Relaxed structures from a DFT study of Li on Zr's site in ZrO2 (P42/nmc)

They can include metastable forms and reference structures, such as a clean host or a free molecule. Learned potentials proposed many of the starting structures, and made any amorphous part.

A periodic cell (LiO40Zr19, charge +3), relaxed in DD-RSH-CAM with forces of up to 0.19 eV/Å left:
60
Lattice="3.6008 7.2017 -5.2272 3.6008 7.2017 5.2272 7.2017 -3.6008 -5.2272" pbc="T T T"
O 9.94 2.873 -8.144
O 10.01 5.982 -8.069
O 7.907 4.461 -7.654
Zr 9.617 4.512 -6.593
Zr 6.168 4.381 -6.547
O 10.272 2.843 -5.601
O 13.581 9.876 -5.574
O 6.206 6.147 -5.524
O 6.258 2.76 -5.359
O 9.855 6.255 -5.389
O 8.08 1.048 -5.085
O 8.138 4.405 -5.076
O 11.858 7.987 -5.046
O 4.625 8.03 -4.791
O 7.842 8.082 -4.745
Zr 8.075 -0.821 -4.134
Zr 4.457 6.079 -4.082
Zr 7.967 6.178 -4.017
Zr 11.657 9.839 -3.948
Zr 8.018 9.917 -3.913
Zr 4.523 2.581 -3.846
Zr 7.986 2.697 -3.833
Zr 11.489 6.465 -3.675
O 2.663 2.652 -3.08
O 6.197 10.307 -3.145
O 9.873 2.581 -2.959
O 6.242 6.176 -2.91
O 6.25 2.745 -2.774
O 9.562 6.75 -2.817
O 9.812 9.746 -2.81
O 4.455 4.477 -2.47
O 8.158 11.782 -2.527
O 7.948 0.959 -2.425
O 8.113 4.47 -2.416
O 11.739 8.148 -2.409
O 4.521 0.881 -2.156
O 7.623 8.79 -1.782
Zr 6.259 11.782 -1.565
Li 6.567 7.262 -1.484
Zr 2.755 4.573 -1.351
Zr 2.615 0.867 -1.308
Zr 6.243 4.441 -1.33
Zr 9.819 4.451 -1.268
Zr 6.327 0.851 -1.236
Zr 9.892 8.153 -1.169
O 5.437 8.715 -1.006
O 6.756 9.386 -0.894
O 2.53 2.74 -0.473
O 10.094 6.252 -0.356
O 6.36 2.614 -0.181
O 6.334 6.09 -0.123
O 4.466 4.4 0.125
O 7.873 11.495 0.099
O 8.205 4.432 0.244
O 4.966 8.415 0.238
O 8.471 7.967 0.492
Zr 4.584 6.199 1.187
Zr 8.014 6.205 1.327
O 6.255 6.508 2.351
O 4.309 8.255 2.794
